First-principles data

Compound, Space group, Case, Functional, Theoretical direct band gap [eV], measured
rhombohedral PtKCsCl3Br3(11-20) slab, R3m, 3.7 Å film, HSEsol, 3.187, -
trigonal GaInP2, P3m1, -, HSE06@PBE, 1.183, "GaInP2 (alloy, F-43m): band gap = 1.9 eV (295 K)"
Li2HOI, Pnma, "(001) surface, 9.7 Å film", HSE06@PBE, 4.782, -
CdI2-type magnesium diiodide, P-3m1, "ultrathin sheet, 2 layers", PW91, 3.946, -
orthorhombic Al2InPAs2(100) slab, Imm2, 8.2 Å film, GGA-PBE, 1.572, -
rhombohedral In2PAs(11-20) slab, R3m, 6.4 Å film, GGA-PBE, 0.912, -
Li2TiF6, P42/mnm, -, HSE, 6.674, -
rhombohedral GeSb2SeTe3, R3m, "ultrathin sheet, 1 layer", HSE, 0.725, -
tetragonal CuNaSe(100) slab, P4/nmm, 10.1 Å film, HSE, 1.112, -
4H-germanium(0001) slab, -, "13.4 Å film, hydrogen-capped", LAK, 0.715, -
tetragonal CuRbTe(100) slab, P4/nmm, 4.7 Å film, GGA-PBE, 0.462, -
15R-ZnS, R3m, "(11-20) surface, 5.7 Å film", HSE06+D4, 3.851, "bulk ZnS (sphalerite, F-43m): band gap = 3.6 eV"
ilmenite lithium metaniobate(10-11) slab, -, 17.3 Å film, HSE06@PBE, 5.616, "bulk LiNbO3 (R3c): smallest direct gap = 4.0 eV (single crystal, 298 K, direct transition)"
rhombohedral Al2CS, R3m, -, HSEsol, 2.679, -
hexagonal AuNaTe(11-20) slab, P6_3/mmc, 9.4 Å film, MS2, 2.214, -
rock-salt lithium fluoride(001) slab, -, 17.6 Å film, HSE06+D3(BJ), 8.589, "bulk LiF (Fm-3m): band gap = 13.6 eV (direct, at zone centre)"
hexagonal TlScS2(11-20) slab, P6_3/mmc, 5.6 Å film, r²SCAN, 1.634, -
orthorhombic AlGa2AsSb2(100) slab, Imm2, 8.6 Å film, WC, 0.515, -
rhombohedral Al2O3 (aluminum(III) oxide), R3m, "(11-20) surface plane, 9.0 Å film", AM05, 3.465, "bulk Al2O3 (sapphire, R-3c): band gap = 9.0 eV (300 K)"
rhombohedral SnPbSSe(11-20) slab, R3m, 6.4 Å film, HSE06@PBE, 1.217, -
monoclinic ZnPbO2, P2_1/m, -, HSE06+D3(BJ), 2.971, -
zinc-blende cadmium monosulfide(110) slab, F-43m, 16.8 Å film, GGA-PBE, 1.366, "bulk CdS (zincblende, F-43m): band gap = 2.4 eV (300 K, direct)"
rhombohedral CdPbSeTe(11-20) slab, R3m, 8.5 Å film, HSEsol, 1.898, -
trigonal Ga3P2As(11-20) slab, P3m1, 5.8 Å film, HSE06@PBE, 1.264, -
trigonal Sn2GeSe6, P-31m, "ultrathin sheet, 1 layer", HSE06@PBE, 1.490, -
Ge5Si, Imm2, "(010) surface, 6.1 Å film, hydrogen-capped", GGA-PBE, 1.508, -
ilmenite-type ZnSnO3, R-3, -, GGA-PBE, 1.420, "band gap = 3.7 eV (powder, optical absorption)"
monoclinic BaNCSCl(010) slab, P2_1/m, 4.6 Å film, GGA-PBEsol, 4.138, -
2H-SiC, P63mc, "(10-10) surface, 13.4 Å film, hydrogen-capped", GGA-PBE, 2.919, "bulk SiC (3C, F-43m): smallest direct gap = 6.0 eV (298 K)"
orthorhombic Sr4BaO5(010) slab, Immm, 7.8 Å film, GGA-PBE, 2.345, -
rhombohedral ScKO2(11-20) slab, R-3m, 7.9 Å film, DFT-LDA, 2.671, -
monoclinic Bi3SbSeTe5(010) slab, Cm, 8.6 Å film, PBE+D3, 0.945, -